DFT results

Within r2SCAN, N$_2$NbTi (space group I4$_1$/amd) (remark: doubtful: it includes the strain energy of another functional's geometry) is found to have an energy relative to the C2/m structure of 11.50 meV/atom. Within PBE+D3(BJ), vanadium disulfide (space group P-3m1) is found to have a volume of 16.0 Å³/atom. cobalt diarsenide (space group Pnnm) (+2% [100] uniaxial strain, lateral dimensions fixed) was studied in PET-OMAD-S (machine-learned potential), where its energy relative to the unstrained cell equals 4.594 meV/atom and its uniaxial stress, positive in tension equals 4.738 GPa. HfZrTiGeO8 (space group I-4) (+3% biaxial strain in the (001) plane) was studied in PBE, where its strain normal to the (001) plane equals -2.298 %. ZrCo2 (space group Fd-3m) was studied in r2SCAN, where its Poisson's ratio (Hill average) equals 0.296, its longitudinal speed of sound in a polycrystal equals 6.168 km/s, its transverse speed of sound in a polycrystal equals 3.319 km/s and its elastic Debye temperature equals 465.2 K. When it is measured, the Debye temperature is 420 K (from elastic constants). rock salt barium selenide (at 0.5 GPa) was studied in PET-MAD-S 1.6+D3(BJ) (machine-learned potential), where its volume equals 35.5 Å³/atom. As measured, BaSe (Fm-3m) at ambient pressure has a volume of 35.94 Å³/atom (diffraction). Within r2SCAN, LiO$_4$V$_2$ (space group P2$_1$/m) is found to have a largest spin moment on one atom of 1.437 μB. Within mBJ, C$_4$HfSi$_3$ (space group P3m1) (at 1.5 GPa) is found to have a mean electron effective mass of 0.54 m_e. CuN$_2$Ti (space group P6$_3$/mmc) was studied in PBEsol, where its density equals 6.146 g/cm³, its mean distance to the nearest neighbour equals 2.090 Å, its lattice constant a equals 2.970 Å, its lattice constant c equals 9.860 Å and its mean distance from the Ti site to its 6 nearest neighbours equals 2.068 Å. Within PET-OMat-S (machine-learned potential), CoNiPt$_2$ (space group Cmmm) (biaxially strained by +0.75% in the (100) plane) (remark: not the ground state) is found to have an energy relative to the unstrained cell of 1.750 meV/atom and a mean in-plane stress, positive in tension of 2.760 GPa. Within r2SCAN, a sheet of In3GaSe3S (-1.5% biaxial strain in its plane) is found to have a mean electron effective mass of 0.25 m_e. Within LDA, titanium dioxide (space group P4$_2$/mnm) (lattice fixed to that of GeO$_2$) is found to have a calculated band gap of 1.94 eV. Experimentally, unstrained TiO2 (rutile, P42/mnm) has a band gap of 3.0 eV (bulk). Within PBE, CuN$_2$RbTi (space group P-4m2) (ε_[100] = +1.5%, uniaxial) is found to have a calculated smallest direct gap of 1.069 eV. Mn$_3$Re$_3$Sn$_2$ (space group Pm) was studied in LDA, where its mean distance from the Re site to its first shell of neighbours equals 2.769 Å. pyrite-type CdSe$_2$ (biaxially strained by +1% in the (001) plane) was studied in PBE, where its hole mass (harmonic mean over directions) equals 0.417 m_e. Within LDA, BaO$_6$PbZr$_2$ (space group Pmm2) is found to have a calculated smallest direct gap of 3.439 eV.